1. orthorhombic Be₂H₆Zn [C222, #21]: r2SCAN electron effective mass m* 0.55 mₑ
2. rock-salt lanthanum mononitride, +3% (001) biaxial strain, out-of-plane dimension fixed: r2SCAN strain-induced change in total energy 28.36 meV atom⁻¹, ⟨σ∥⟩ (tension positive) 7.652 GPa
3. monoclinic CoFe₂Ni₄Pd [C2/m, #12]: PBE heat of formation 0.0 eV/atom
4. trigonal AlAs₃GaIn [P3m1, #156]: HSEsol calculated band gap 1.0 eV
5. rhombohedral PbSeTeZn [R3m, #160]: PET-OMat-S (machine-learned potential) heat of formation -0.4 eV/atom
6. B2 NiAl [Pm-3m], -1.6% biaxial strain in the (111) plane: LDA DOS near EF (about ±0.2 eV) 0.384 states/eV per atom, average Fermi velocity 7.697 10⁵ m/s, strain-induced change in total energy 7.830 meV atom⁻¹, ⟨σ∥⟩ (tension positive) -6.902 GPa
7. PbSe [Fm-3m], on the lattice of PbS: PET-MAD-S 1.6 (machine-learned potential) G_Hill 27.04 GPa, modulus of elasticity (Hill average) 72.28 GPa, C11 174.8 GPa, C12 23.05 GPa, C44 11.21 GPa, isotropic Poisson ratio (VRH) 0.336 [measured: unstrained PbSe (Fm-3m): shear modulus 26.2 GPa (isotropic average of measured elastic constants), Young's modulus 64.3 GPa (polycrystal, resonant ultrasound spectroscopy), C11 123.7 GPa (300 K), Poisson's ratio 0.29 (300 K, ultrasonic pulse-echo); unstrained PbSe (cubic, Fm-3m): C44 16 GPa; unstrained PbSe (rock salt, Fm-3m): C12 19.3 GPa (298 K)]
8. trigonal ordered ZnSe₀.₅S₀.₅ [P3m1, #156], ε_[112̄0] = +1%, uniaxial: Stillinger-Weber (force field) strain-induced change in total energy 0.562 meV atom⁻¹, applied uniaxial stress (σ > 0 for tension) 0.850 GPa
9. orthorhombic LaSnZn [Ima2, #46], ε_[010] = -1.6%, uniaxial: PBEsol a-axis lattice constant 4.656 angstrom, lattice parameter b 7.897 angstrom, c 8.195 angstrom, theoretical density 7.120 g/cm³, average nearest-neighbor distance ⟨dNN⟩ 2.784 angstrom, d_min(Zn–first shell) 2.510 angstrom
10. rhombohedral ordered Mg₀.₇₅Zn₀.₂₅O [R3̄m, #166], under biaxial strain of -2% in the (0001) plane: SevenNet-0+D3(BJ) (machine-learned potential) mean atomic volume 9 Å3/atom
11. monoclinic Ga₂InN₃ [Cm, #8], ε_[010] = -1%, uniaxial: PBEsol calculated band gap 0.6 eV
12. orthorhombic TiSi (titanium monosilicide) [Cmmm, #65], ε_[001] = -1.2%, uniaxial: PBEsol minimum optical phonon frequency ω_min at the Γ point (imaginary modes negative) 147.3 cm⁻¹
13. AgCu2Sn [F-43m]: PBEsol mean atomic volume 16 Å3/atom
14. In3GaP4 [Amm2], at 6 GPa: PBE0 calculated smallest valence-to-conduction band gap at the same k-point 2.398 eV [measured: In0.75Ga0.25P (P63mc): band gap 1.6 eV (nanostructure, 10 K, photoluminescence assigned to band-to-band emission)]
15. rock-salt niobium(III) nitride: RPBE DOS near EF (about ±0.2 eV) 0.462 states/eV per atom, average Fermi velocity 8.530 10⁵ m/s
16. monoclinic ordered MoS₀.₂₅Se₁.₇₅ [Cm, #8], at p = 1 GPa: PBE+D3(BJ) mean atomic volume 19 Å3/atom
17. orthorhombic ordered Si₀.₅Ge₀.₅ [Pmma, #51], under biaxial strain of -2.4% in the (100) plane: Tersoff (force field) (remark: without LO-TO splitting) highest phonon wavenumber at q = 0 (without LO–TO splitting) 527 cm⁻¹ [measured: Si0.5Ge0.5 (diamond-type random alloy, Fd-3m): highest zone-centre phonon 490 cm⁻¹ (film, 300 K, Raman scattering)]
18. PtCo3Ge2Si2 [Pm], at 6 GPa: rSCAN (remark: doubtful: the average over energy may be far from the value at the Fermi level itself, and can even change the other way) DOS near EF (about ±0.2 eV) 0.331 states/eV per atom
19. trigonal BrCu₂Sb [P3m1, #156], at p = 0.5 GPa: PBE+D3(BJ) calculated band gap 0.0 eV
20. hexagonal AuNiO₂ [P6₃/mmc, #194]: RPBE total magnetic moment per atom 0.3 μ_B/atom
21. BaSrO2 [R-3m], -1.5% biaxial strain in the (0001) plane: PBE electron effective mass m* 0.50 mₑ
22. sphalerite zinc telluride: PBE mean atomic volume 30 Å3/atom [measured: volume 28.08 Å³/atom (diffraction)]
23. hexagonal ordered Na₀.₅Li₀.₅BaSb [P6̄2m, #189], using the NaLiBa₂Bi₂ cell parameters: HSE06@PBE calculated smallest valence-to-conduction band gap at the same k-point 1.452 eV
24. WCoAl [P3112]: PBEsol mean atomic volume 13 Å3/atom